Calculated properties

With GGA-PBE, we obtain for the neutral N self-interstitial (N_i) in tetragonal ZrSi5N8 in #82 (28-atom cell, from the pure elements) a formation energy of 2.66 eV.
With GGA-PBE, we obtain for neutral Ni on the Co site (Ni_Co) in tetragonal CoNiSi4 in #123 (24-atom cell) a mean density of states in a window of roughly ±0.4 eV centred on EF of 0.172 states/eV per atom.
Calculations on tetragonal GeCSi6O16 in #81 with GGA-PBEsol yield a formation energy per atom of -2.47 eV atom⁻¹.
Calculations on the (10-10) surface of Pt2CuAl6 in P-3m1 (14.3 Å film) with GGA-PBE yield a mean density of states in a window of roughly ±0.2 eV centred on EF of 0.410 states/eV per atom.
In the lab, bulk Cu2O (Pn-3m) shows a band gap of 2.2 eV (0 K). With HSE, we obtain for the (111) surface of Cu2O in Pn-3m (7.3 Å film) a calculated E_gap of 2.00 eV.
Calculations on monoclinic AuAg3In in #8 with PW91 yield a mean density of states in a window of roughly ±0.4 eV centred on EF of 0.287 states/eV per atom.
Calculations on the (100) surface plane of tetragonal GeSi5 in #119 (7.7 Å film, hydrogen-capped) with GGA-PBEsol yield an ionisation energy of 4.66 eV.
With GGA-PBEsol, we obtain for orthorhombic NbWAl6 in #65 (remark: doubtful) a mean density of states in a window of roughly ±0.4 eV centred on EF of 0.346 states/eV per atom.
Calculations on trigonal TiAsI in #156 with LDA yield a calculated minimum direct band gap of 0.697 eV.
Measurements on SiO2 (amorphous) find an ionisation energy of 9.4 eV. With GGA-PBEsol, we obtain for the (0001) surface plane of alpha-quartz SiO2 in #152 (5.5 Å film) an ionisation energy of 8.25 eV.
With GGA-PBEsol, we obtain for N substituting for O (N_O) (4-fold site) in tetragonal Sr2GaTaO6 in #87 (1 in 18) a substitution energy of 5.24 eV.
Calculations on the (100) surface plane of tetragonal KMgBi in #129 (9.7 Å film) with GGA-PBE yield a CBM depth below vacuum of 2.89 eV.
With GGA-PBE, we obtain for tetragonal TiAgAl2 in #123 (remark: doubtful: it includes the strain energy of another functional's geometry) a formation energy per atom of -0.25 eV atom⁻¹.
Experiment gives Nb (Im-3m) a volume of 18.56 Å³/atom (diffraction). With GGA-PBE, we obtain for bcc Nb a cell volume per atom of 18.1 Å3/atom.
Calculations on the (11-20) surface plane of rhombohedral Cd2Zn3S5 in #160 (3.9 Å film) with PBE+D3(BJ) yield a CBM depth below vacuum of 3.48 eV.
Calculations on the (10-10) surface plane of trigonal Mg2ZnO3 in #164 (5.2 Å film) with GGA-PBEsol yield an ionisation energy of 5.59 eV.
Calculations on SnSiGe2 in P3m1 with GGA-PBEsol yield a lattice parameter along the a axis of 4.115 Å, a c-axis length of 6.792 Å, a calculated density of 4.870 g/cm^3, a mean nearest-neighbour distance of 2.472 Å and a shortest distance between non-H atoms of 2.416 Å.
Experiment gives GaN (P63mc) a band gap of 3.5 eV (hexagonal, 0 K). Calculations on wurtzite GaN in #186 with HSE06@PBE yield a calculated E_gap of 3.19 eV.
With r2SCAN+SOC, we obtain for the (001) surface plane of tetragonal Hf2TiCN2 in #139 (6.9 Å film) a work function of 2.18 eV.
With r²SCAN, we obtain for the (11-20) surface plane of hexagonal LuAuGe in #186 (4.4 Å film) a mean density of states in a window of roughly ±0.2 eV centred on EF of 0.300 states/eV per atom.
Calculations on rhombohedral MgHgSeTe in #160 with GGA-PBEsol yield a lattice parameter along the a axis of 4.437 Å, a c-axis length of 43.39 Å, a calculated density of 5.811 g/cm^3, a mean nearest-neighbour distance of 2.693 Å and a minimum distance between any two atoms of 2.639 Å.
Calculations on the (11-20) surface plane of rhombohedral ZrRuN2 in #166 (6.6 Å film) with GGA-PBEsol yield a surface energy per unit area of 2.94 J/m^2.
Calculations on the (11-20) surface plane of trigonal MgSiN2 in #156 (9.3 Å film) with LAK yield a CBM depth below vacuum of 2.77 eV.
With GGA-PBEsol, we obtain for Pt2NiCuAl5 in P3m1 a cell volume per atom of 16.1 Å3/atom.
With PET-MAD-S 1.6 (machine-learned potential), we obtain for hexagonal LaAu3 in #194 a cell volume per atom of 22.6 Å3/atom.
Calculations on the (11-20) surface plane of trigonal CoAgCu2Al6 in #156 (8.3 Å film) with GGA-PBEsol (remark: doubtful) yield a mean density of states in a window of roughly ±0.2 eV centred on EF of 0.302 states/eV per atom.
With GGA-PBEsol, we obtain for the (100) surface plane of orthorhombic In2AlN3 in #36 (5.1 Å film) a surface energy per unit area of 1.69 J/m^2.
With WC, we obtain for neutral Ti on the Zr site (Ti_Zr) in cubic Zr3TiC4 in #221 (32-atom cell) a mean density of states in a window of roughly ±0.4 eV centred on EF of 0.170 states/eV per atom.
Calculations on hexagonal Tl in #194 with GGA-PBEsol yield a mean density of states in a window of roughly ±0.2 eV centred on EF of 0.386 states/eV per atom and a ⟨vF⟩ of 12.60 10⁵ m/s.
When LaIrSi3 (I4mm) is measured, the volume is 17.99 Å³/atom (diffraction). Calculations on tetragonal LaIrSi3 in #107 with GGA-PBE yield a cell volume per atom of 18.3 Å3/atom.
With RPBE, we obtain for rhombohedral TaNbC2 in #166 (remark: doubtful: it includes the strain energy of another functional's geometry) a formation energy per atom of -0.63 eV atom⁻¹.
With GGA-PBE, we obtain for the (110) surface plane of tetragonal LiCuH2 in #122 (6.0 Å film) a surface energy per unit area of 0.56 J/m^2.